Simulation summary

Sn4GeS4Se (space group No. 160)
functional: r2SCAN
cell length a: 4.033 angstrom
c-axis lattice parameter: 53.46 angstrom
density: 4.991 g cm⁻³
avg. NN distance r_NN: 2.715 angstrom

NaFeF3 (space group Cmcm), +1% uniaxial strain along [010]
functional: PBEsol
cell length a: 2.918 angstrom
cell parameter along the b axis: 10.56 angstrom
c-axis lattice parameter: 7.436 angstrom
density: 3.936 g cm⁻³
avg. NN distance r_NN: 2.109 angstrom
min. Fe–1NN distance: 2.024 angstrom
expt.: NaFeF3 (Cmcm): a = 3.138, b = 10.209, c = 7.459 Å (on the paper's own axes)

La2Ir3RhGe4 (space group P-4m2), at 5 GPa
functional: r2SCAN
cell length a: 4.253 angstrom
c-axis lattice parameter: 10.04 angstrom
density: 11.41 g cm⁻³
avg. NN distance r_NN: 2.617 angstrom
min. Ir–1NN distance: 2.442 angstrom
maximum first-shell bond length around iridium: 2.488 angstrom

C2N4O4Te3 (space group No. 15), at 1.5 GPa
functional: HSE06+D3
cell length a: 14.02 angstrom
cell parameter along the b axis: 8.950 angstrom
c-axis lattice parameter: 8.585 angstrom
density: 4.038 g cm⁻³
avg. NN distance r_NN: 1.507 angstrom
min. C–1NN distance: 1.378 angstrom

Zn2Hg2MgTe5 (space group No. 20)
functional: HSE06
cell length a: 6.379 angstrom
cell parameter along the b axis: 31.86 angstrom
c-axis lattice parameter: 6.378 angstrom
density: 6.120 g cm⁻³
avg. NN distance r_NN: 2.730 angstrom

La2TaNbO8 (space group C2)
functional: PBEsol
cell length a: 7.199 angstrom
cell parameter along the b axis: 11.38 angstrom
c-axis lattice parameter: 5.130 angstrom
density: 6.969 g cm⁻³
avg. NN distance r_NN: 1.976 angstrom
conventional unit cell angle β: 129.6 deg

NbMnO3 (space group No. 148)
functional: r2SCAN
cell length a: 5.241 angstrom
c-axis lattice parameter: 14.58 angstrom
density: 5.626 g cm⁻³
avg. NN distance r_NN: 2.028 angstrom

Sn4CdTe5 (space group No. 139)
functional: r2SCAN
cell length a: 4.472 angstrom
c-axis lattice parameter: 31.44 angstrom
density: 6.471 g cm⁻³
avg. NN distance r_NN: 3.108 angstrom

NiTaNb2W4 (space group C2/m), -3% biaxial strain in the (001) plane
functional: r2SCAN
cell length a: 5.347 angstrom
cell parameter along the b axis: 8.752 angstrom
c-axis lattice parameter: 5.631 angstrom
density: 15.46 g cm⁻³
avg. NN distance r_NN: 2.673 angstrom
min. Ta–1NN distance: 2.673 angstrom

AlCr4Mo (space group No. 216)
functional: r2SCAN
cell length a: 6.723 angstrom
density: 7.235 g cm⁻³
avg. NN distance r_NN: 2.511 angstrom

C4O2Se4 (space group P21/c)
functional: HSE06+D3
cell length a: 4.180 angstrom
cell parameter along the b axis: 12.19 angstrom
c-axis lattice parameter: 8.071 angstrom
density: 3.219 g cm⁻³
avg. NN distance r_NN: 1.500 angstrom
conventional unit cell angle β: 96.39 deg

trimanganese silicide (space group No. 225), -0.5% strain applied along the [111] axis
functional: PBEsol
remark: doubtful
cell length a: 5.561 angstrom
density: 7.452 g cm⁻³
avg. NN distance r_NN: 2.398 angstrom
min. Mn–1NN distance: 2.398 angstrom
maximum first-shell bond length around manganese: 2.411 angstrom
strain averaged over the two transverse directions: 0.117 %
expt.: unstrained Mn3Si (cubic DO3 (ordered Fe3Al type), Fm-3m): a = 5.722 Å (powder X-ray diffraction); unstrained Mn3Si (cubic, Fm-3m): density 6.6 g/cm³

monoclinic ScOF (space group P21/c), +1% biaxial strain in the (001) plane
functional: r2SCAN
cell length a: 5.235 angstrom
cell parameter along the b axis: 5.211 angstrom
c-axis lattice parameter: 5.226 angstrom
density: 3.787 g cm⁻³
avg. NN distance r_NN: 2.104 angstrom
min. F–1NN distance: 2.147 angstrom
expt.: ScOF (P21/c): a = 5.167, b = 5.147, c = 5.248 Å (experimental cell quoted from Mater. Res. Bull. 14, on the paper's own axes)

C6H8Al2O4 (space group No. 2)
functional: rVV10
cell length a: 4.991 angstrom
cell parameter along the b axis: 5.058 angstrom
c-axis lattice parameter: 8.244 angstrom
density: 1.675 g cm⁻³
avg. NN distance r_NN: 1.156 angstrom
min. H–1NN distance: 0.980 angstrom

In3AlGa2As3Sb3 (space group P31m)
functional: r2SCAN
cell length a: 7.484 angstrom
c-axis lattice parameter: 7.118 angstrom
density: 5.295 g cm⁻³
avg. NN distance r_NN: 2.559 angstrom

GaZnF5 (space group No. 71)
functional: r2SCAN
cell length a: 3.701 angstrom
cell parameter along the b axis: 6.261 angstrom
c-axis lattice parameter: 7.550 angstrom
density: 4.367 g cm⁻³
avg. NN distance r_NN: 1.878 angstrom

IrMo (space group No. 62)
functional: r2SCAN
cell length a: 9.615 angstrom
cell parameter along the b axis: 4.427 angstrom
c-axis lattice parameter: 5.568 angstrom
density: 16.15 g cm⁻³
avg. NN distance r_NN: 2.714 angstrom
min. Ir–1NN distance: 2.707 angstrom

CuMnLa2Si4 (space group No. 38)
functional: PBEsol
cell length a: 4.088 angstrom
cell parameter along the b axis: 4.270 angstrom
c-axis lattice parameter: 16.79 angstrom
density: 5.764 g cm⁻³
avg. NN distance r_NN: 2.549 angstrom

Na4C4P3N (space group Fmm2), C2 order
functional: HSE06
cell length a: 8.762 angstrom
cell parameter along the b axis: 10.55 angstrom
c-axis lattice parameter: 12.22 angstrom
density: 1.452 g cm⁻³
avg. NN distance r_NN: 1.837 angstrom

In3Cr2Hf3 (space group No. 71), alternating spin-up and spin-down (010) planes
functional: PBEsol
cell length a: 4.292 angstrom
cell parameter along the b axis: 4.302 angstrom
c-axis lattice parameter: 16.28 angstrom
density: 10.87 g cm⁻³
avg. NN distance r_NN: 2.832 angstrom

C24H18N6 (space group No. 2), at 1.5 GPa
functional: r2SCAN+D3(BJ)
remark: doubtful: two programs disagree under rVV10
cell length a: 6.482 angstrom
c-axis lattice parameter: 9.257 angstrom
expt.: C24H18N6 (P-1): a = 6.899, b = 8.655, c = 9.67 Å (single crystal, 298 K, single-crystal X-ray diffraction, on the paper's own axes)

HfSn4Se7Te3 (space group P3m1)
functional: r2SCAN+rVV10
cell length a: 3.890 angstrom
c-axis lattice parameter: 32.13 angstrom
density: 6.266 g cm⁻³
avg. NN distance r_NN: 2.762 angstrom

MnAgK2Br6 (space group No. 12), FM
functional: r2SCAN
cell length a: 12.78 angstrom
cell parameter along the b axis: 7.439 angstrom
c-axis lattice parameter: 7.591 angstrom
density: 4.058 g cm⁻³
avg. NN distance r_NN: 2.741 angstrom
conventional unit cell angle β: 125.2 deg

CoMn (space group No. 221)
functional: PBEsol
cell length a: 2.809 angstrom
density: 8.533 g cm⁻³
avg. NN distance r_NN: 2.433 angstrom
smallest separation between any cobalt atom and another atom: 2.433 angstrom